When TiO2 (I41/amd) is measured, a = 3.784, c = 9.515 Å (anatase) and the density is 3.9 g/cm³ (anatase). anatase (titania) was studied in r²SCAN, where its a-axis lattice constant equals 3.786 Å, its c equals 9.591 Å, its ρ equals 3.858 g/cc, its average distance from each atom to its closest neighbor equals 1.937 Å and its average distance d_avg from Ti to the 6 nearest atoms equals 1.954 Å.
As measured, MnB (Pnma) has a = 5.563, b = 2.977, c = 4.147 Å (300 K, diffraction, on the paper's own axes). As measured, unstrained MnB (orthorhombic, Pnma) has a density of 6.45 g/cm³. Within r²SCAN, FeB-type manganese monoboride in Pnma ((100)-plane biaxial strain: -1%) is found to have an a-axis lattice constant of 5.527 Å, a lattice parameter b of 2.927 Å, a c of 4.066 Å, a ρ of 6.638 g/cc, an average distance from each atom to its closest neighbor of 1.967 Å and a minimum distance from Mn to its nearest neighbors of 2.148 Å.
Within r²SCAN, SrGeP2O8 in C2/m is found to have an a-axis lattice constant of 7.851 Å, a lattice parameter b of 5.091 Å, a c of 7.349 Å, a ρ of 3.971 g/cc, an average distance from each atom to its closest neighbor of 1.644 Å and a lattice angle β of the conventional cell of 94.30 deg.
ordered Si0.5Ge0.3Sn0.2 in R3m was studied in r²SCAN, where its a-axis lattice constant equals 4.055 Å, its c equals 49.79 Å, its ρ equals 4.186 g/cc, its average distance from each atom to its closest neighbor equals 2.433 Å, its minimum distance from Ge to its nearest neighbors equals 2.400 Å and its longest Ge bond length in the first coordination shell equals 2.648 Å.
As measured, unstrained Ti2N (P42/mnm) has a density of 4.91 g/cm³ (X-ray density). As measured, unstrained Ti2N (rutile, P42/mnm) has a = 4.945, c = 3.034 Å. ε-dititanium nitride in P42/mnm (uniaxially strained by +0.75% along [110]) was studied in r²SCAN, where its a-axis lattice constant equals 4.950 Å, its c equals 3.019 Å, its ρ equals 4.927 g/cc, its average distance from each atom to its closest neighbor equals 2.072 Å, its minimum distance from Ti to its nearest neighbors equals 2.068 Å and its longest Ti bond length in the first coordination shell equals 2.088 Å.
Within r²SCAN, ordered In0.6Ga0.4P0.4Sb0.6 in R3m is found to have an a-axis lattice constant of 4.331 Å, a c of 53.40 Å, a ρ of 5.231 g/cc and an average distance from each atom to its closest neighbor of 2.613 Å.
sodium silver sulfide (NaAgS) in F-43m was studied in HSE, where its a-axis lattice constant equals 6.301 Å, its ρ equals 4.326 g/cc and its average distance from each atom to its closest neighbor equals 2.728 Å.
Within r²SCAN, ZrAu2Al intermetallic in P63/mmc is found to have an a-axis lattice constant of 4.424 Å, a c of 8.722 Å, a ρ of 11.51 g/cc and an average distance from each atom to its closest neighbor of 2.731 Å.
Within r²SCAN, Sc2GeTe in P63/mmc is found to have an a-axis lattice constant of 4.019 Å, a c of 13.38 Å, a ρ of 5.146 g/cc and an average distance from each atom to its closest neighbor of 2.800 Å.
In2AlPSb2 in Imm2 was studied in HSE, where its a-axis lattice constant equals 4.349 Å, its lattice parameter b equals 4.396 Å, its c equals 18.59 Å, its ρ equals 4.963 g/cc, its average distance from each atom to its closest neighbor equals 2.634 Å and its average distance d_avg from P to the 4 nearest atoms equals 2.549 Å.
ordered Hg0.8Zn0.2Se0.2Te0.8 in R3m was studied in r²SCAN, where its a-axis lattice constant equals 4.529 Å, its c equals 55.53 Å, its ρ equals 7.359 g/cc and its average distance from each atom to its closest neighbor equals 2.735 Å.
MnZn3Te4 in P-42m was studied in HSE, where its a-axis lattice constant equals 6.209 Å, its c equals 6.206 Å, its ρ equals 5.285 g/cc, its average distance from each atom to its closest neighbor equals 2.680 Å, its minimum distance from Zn to its nearest neighbors equals 2.671 Å and its longest Zn bond length in the first coordination shell equals 2.672 Å.
Within r²SCAN, magnesium lanthanum silver germanide (MgLaAgGe2) in F222 is found to have an a-axis lattice constant of 6.134 Å, a lattice parameter b of 6.128 Å, a c of 11.44 Å, a ρ of 6.429 g/cc, an average distance from each atom to its closest neighbor of 2.743 Å and an average distance d_avg from Ge to the 5 nearest atoms of 2.660 Å.
Within r²SCAN+rVV10, indium zirconium fluoride (In2ZrF6) in P-3m1 is found to have an a-axis lattice constant of 6.101 Å, a ρ of 4.577 g/cc and an average distance from each atom to its closest neighbor of 2.119 Å.
Experimentally, WIr (Pmma) has a = 4.452, b = 2.76, c = 4.811 Å (on the paper's own axes). B19 WIr ((010)-plane biaxial strain: -2.25%) was studied in r²SCAN, where its a-axis lattice constant equals 4.357 Å, its lattice parameter b equals 2.805 Å, its c equals 4.718 Å, its ρ equals 21.66 g/cc, its average distance from each atom to its closest neighbor equals 2.684 Å and its minimum distance from Ir to its nearest neighbors equals 2.684 Å.
Sb2SSeTe in P21/m was studied in r²SCAN+D3(BJ), where its a-axis lattice constant equals 7.105 Å, its lattice parameter b equals 4.073 Å, its c equals 10.33 Å, its ρ equals 5.539 g/cc, its average distance from each atom to its closest neighbor equals 2.712 Å and its lattice angle β of the conventional cell equals 104.7 deg.